Simulation summary

| formula | space group | case | method | work function [eV] | measured |
|---|---|---|---|---|---|
| Ru4ZnAl2Sn intermetallic | P4/mmm | (1 1 2)-oriented surface | r2SCAN+rVV10 | 4.8 | - |
| Y2C | P-3m1 | (0001) surface | r2SCAN | 3.6 | Y2C (R-3m): work function 2.9 eV (polycrystal, photoelectron spectroscopy) |